L10 PdPt, biaxial ε<sub>∥</sub> = +1.5%, (001) plane | PBE | average volume per atom 15.5 Å³/atom
Tl<sub>2</sub>V<sub>3</sub>Sc<sub>3</sub>C<sub>2</sub> (No. 115), biaxial ε<sub>∥</sub> = +1%, (110) plane | r2SCAN (remark: doubtful) | average volume per atom 16.7 Å³/atom
ZrGe<sub>2</sub>N<sub>4</sub> (No. 160), +1.5% [0001] uniaxial strain | PBEsol | average volume per atom 11.4 Å³/atom
Ni<sub>3</sub>Pt (No. 65) | EAM (force field) | average volume per atom 11.5 Å³/atom
Sr2BiCrO5 (Ima2) | PBE+U | average volume per atom 17.5 Å³/atom
YAlO3 (R-3c) | AM05 | average volume per atom 10.1 Å³/atom; vs experiment: YAlO3 (P63/mmc): volume 12.34 Å³/atom (diffraction)
zinc blende boron monophosphide (No. 216), biaxial ε<sub>∥</sub> = +2.4%, (001) plane | WC | average volume per atom 12.2 Å³/atom; vs experiment: unstrained BP (F-43m): volume 11.68 Å³/atom (diffraction)
InP (R-3m) | PBEsol | average volume per atom 25.8 Å³/atom; vs experiment: InP (F-43m): volume 25.03 Å³/atom (diffraction)
Zn<sub>2</sub>MgO<sub>3</sub> (No. 186) | PBE | average volume per atom 12.3 Å³/atom
hexagonal La2O3 (P-3m1) | PET-OMat-S (machine-learned potential) | average volume per atom 16.6 Å³/atom; vs experiment: La2O3 (Ia-3): volume 18.62 Å³/atom (diffraction)
diplatinum silicide (No. 139), 5 GPa | PBE | average volume per atom 15.4 Å³/atom; vs experiment: Pt2Si (I4/mmm) at ambient pressure: volume 15.49 Å³/atom (diffraction)
YSiGeTaO8 (I-4m2) | SevenNet-0 (machine-learned potential) | average volume per atom 11.8 Å³/atom
ZrTi3O8 (P-4m2) | GFN1-xTB (tight binding) | average volume per atom 11.0 Å³/atom
Pb<sub>2</sub>TiS<sub>6</sub> (No. 164), biaxial ε<sub>∥</sub> = +1.5%, (0001) plane | PET-OMAD-S+D3(BJ) (machine-learned potential) | average volume per atom 20.6 Å³/atom
Ga<sub>3</sub>As<sub>2</sub>Sb (No. 156) | r2SCAN | average volume per atom 24.8 Å³/atom
WZrTe<sub>8</sub> (No. 89) | PET-OMat-S (machine-learned potential) | average volume per atom 30.3 Å³/atom